Simulation summary

Q: What does HSE06 give for Ca2 Cu1 In1 O3 S1 in P4/nmm?
A: The volume per atom is 15 A^3/atom.

Q: What does PET-MAD-S 1.6 (machine-learned potential) give for niobium diphosphide in C2/m?
A: The volume per atom is 16 A^3/atom.

Q: What does BEEF-vdW give for Bi2 Ga1 In1 in P3m1?
A: The volume per atom is 38 A^3/atom.

Task: estimate the PBEsol result for Ir1 Pd2 in I4/mmm.
Answer: volume per atom 14 A^3/atom

Q: What does PET-OMat-S (machine-learned potential) give for Fe1 P2 Ta6 in P-62m?
A: The volume per atom is 16 A^3/atom.

Task: estimate the rigid-ion Morse (force field) result for Mg1 O4 Zn3 in Cm.
Answer: volume per atom 12 A^3/atom

Q: What does PBEsol give for WPd4 in I4/m?
A: The volume per atom is 15 A^3/atom.

Task: estimate the PET-OMat-S (machine-learned potential) result for Sn1 Ti2 in P6_3/mmc ((10-10)-plane biaxial strain: -1.2%).
Answer: volume per atom 18 A^3/atom
When unstrained Sn1 Ti2 (P63/mmc) is measured, the volume is 17.81 Å³/atom (diffraction).

Q: What does MACE-MPA-0 (machine-learned potential) give for Fe1 In1 Ru1 Ta1 in F-43m?
A: The volume per atom is 16 A^3/atom.

Q: What does LDA give for KNi2S2 in I4/mmm?
A: The volume per atom is 16 A^3/atom.
In the lab, it shows a volume of 18.44 Å³/atom (diffraction).

Task: estimate the r2SCAN result for TiSn3S7Se in R3m (+1% uniaxial strain along [0001]).
Answer: volume per atom 23 A^3/atom

Task: estimate the SevenNet-0+D3(BJ) (machine-learned potential) result for NaLi3O4 in P1 (P1 order) (remark: doubtful: the cells may differ in a second way, such as a distortion that only some of them made, so their differences needn't come from the stated change).
Answer: volume per atom 10 A^3/atom

Task: estimate the HSE06+D3 result for C10H14O4Pt in P-1.
Answer: volume per atom 9 A^3/atom
When it is measured, the volume is 9.54 Å³/atom (200 K, diffraction).

Task: estimate the HSE06 result for strontium dioxide in I4/mmm (under 3 GPa).
Answer: volume per atom 14 A^3/atom
Experimentally, SrO2 (I4/mmm) at ambient pressure has a volume of 13.76 Å³/atom (diffraction).

Task: estimate the PBEsol result for rhombohedral lanthanum iron oxide in R-3c (remark: doubtful).
Answer: volume per atom 11 A^3/atom
In experiments on LaFeO3 (Pnma), the volume is 12.14 Å³/atom (275 K, diffraction).

Q: What does rVV10 give for Hf1 Se4 W1 in P2/m ((001)-plane biaxial strain: +0.75%)?
A: The volume per atom is 23 A^3/atom.

Task: estimate the PBEsol result for Cd3 S3 Te1 Zn1 in P3m1 (under 2 GPa).
Answer: volume per atom 25 A^3/atom

Q: What does r2SCAN give for Cd1 Hg2 O3 in Cmc2_1?
A: The volume per atom is 17 A^3/atom.

Task: estimate the PBEsol result for Bi2 Lu1 Y1 in P4/mmm.
Answer: volume per atom 30 A^3/atom

Task: estimate the PET-OMat-S (machine-learned potential) result for Mo2 Sb3 in R-3c.
Answer: volume per atom 23 A^3/atom

Q: What does r2SCAN give for Ca4 Nb2 O9 in P6_3/m?
A: The volume per atom is 14 A^3/atom.

Q: What does rigid-ion Morse (force field) give for ilmenite-type MnGeO3 in R-3 (-1.5% biaxial strain in the (0001) plane)?
A: The volume per atom is 10 A^3/atom.
In the lab, unstrained MnGeO3 (Pbca) shows a volume of 12.07 Å³/atom (diffraction).

Q: What does PBEsol give for Al3 Pt1 Y4 in Pmm2?
A: The volume per atom is 23 A^3/atom.

Q: What does SevenNet-l3i5 (machine-learned potential) give for Al1 Ni1 Pt5 Ru1 in Pmm2?
A: The volume per atom is 15 A^3/atom.

Task: estimate the MACE-MPA-0+D3(BJ) (machine-learned potential) result for willemite-II Si3N4 in I-43d (+1% biaxial strain in the (001) plane).
Answer: volume per atom 10 A^3/atom
Experiment gives unstrained Si3N4 (P63/m) a volume of 10.39 Å³/atom (150 K, diffraction).

Q: What does PET-MAD-S 1.6+D3(BJ) (machine-learned potential) give for Cl3 In1 K1 in R3?
A: The volume per atom is 31 A^3/atom.

Q: What does rVV10 give for Bi1 P1 Zn1 in P3m1?
A: The volume per atom is 23 A^3/atom.

Q: What does PBEsol give for Al1 Ta2 in I4/mmm?
A: The volume per atom is 17 A^3/atom.

Task: estimate the rev-vdW-DF2 result for Br1 H1 Se1 Zr1 in R3m.
Answer: volume per atom 19 A^3/atom

Task: estimate the PBEsol result for tungstia in R-3c.
Answer: volume per atom 14 A^3/atom
Measurements on WO3 (P21/c) find a volume of 13.22 Å³/atom (diffraction).

Q: What does SevenNet-0 (machine-learned potential) give for Co4 Sc3 Zn1 in R-3m?
A: The volume per atom is 14 A^3/atom.

Q: What does PET-OMat-S+D3(BJ) (machine-learned potential) give for As3 Sc1 Se4 Te2 in Cm?
A: The volume per atom is 25 A^3/atom.